First-principles data

When zinc-blende InSb (uniaxial strain ε = -1% along [110]) is calculated with GGA-PBEsol (remark: without LO-TO splitting), the highest zone-center phonon is 175 cm-1. When unstrained InSb (F-43m) is measured, the highest zone-centre phonon is 184.8 cm⁻¹.